First-principles data

Crystal & Symmetry & Case & experiment & Theory & Atomic volume [Å3/atom] \\
\hline
KBiTi$_{2}$O$_{6}$ & Fm$\bar{3}$m & - & - & PBE+SOC & 12.1 \\
Ba$_{3}$Ti$_{2}$SnO$_{9}$ & Cmmm & -2% equibiaxial strain in (001) & - & MACE-MPA-0 (machine-learned potential) & 13.2 \\
MgHgZn$_{2}$O$_{4}$ & P3m1 & - & - & DFT-PBEsol & 12.9 \\
Cr$_{3}$O & P$\bar{3}$1c & - & - & DFT-PBEsol & 9.9 \\
InGaAsP & Pmn2$_{1}$ & - & - & DFT-PBEsol & 24.0 \\
Zn4S3Se & Pm & - & - & Stillinger-Weber (force field) & 20.7 \\
PrOCl (praseodymium oxychloride) & P4/nmm & - & volume = 18.63 Å³/atom (diffraction) & SevenNet-0 (machine-learned potential) & 19.4 \\
BaCoSnS$_{4}$ & I$\bar{4}$ & - & - & DFT-PBE & 28.0 \\
MgCdSSe & R3m & - & - & DFT (LDA) & 19.5 \\
ε-FeSi-type nickel monosilicide & - & - & NiSi (Pnma): volume = 12.15 Å³/atom (diffraction) & RPBE & 11.8 \\
TaMo & R$\bar{3}$m & - & - & DFT-PBEsol & 16.9 \\
PtOTe & P3m1 & - & - & DFT-PBE & 17.3 \\
LaYNb$_{2}$O$_{8}$ & C2 & -1.5% uniaxial deformation along [010] & - & DFT-PBE & 13.3 \\
InY2AlN4 & P3m1 & - & - & DFT-PBEsol & 15.4 \\
Bi$_{3}$Se$_{4}$ & R$\bar{3}$m & -0.8% uniaxial deformation along [1$\bar{1}$00] & unstrained Bi3Se4 (R-3m): volume = 29.67 Å³/atom (diffraction) & DFT (LDA) & 27.4 \\
LiBiHfPbO$_{6}$ & F$\bar{4}$3m & at a pressure of 9 GPa & - & DFT (LDA) & 12.9 \\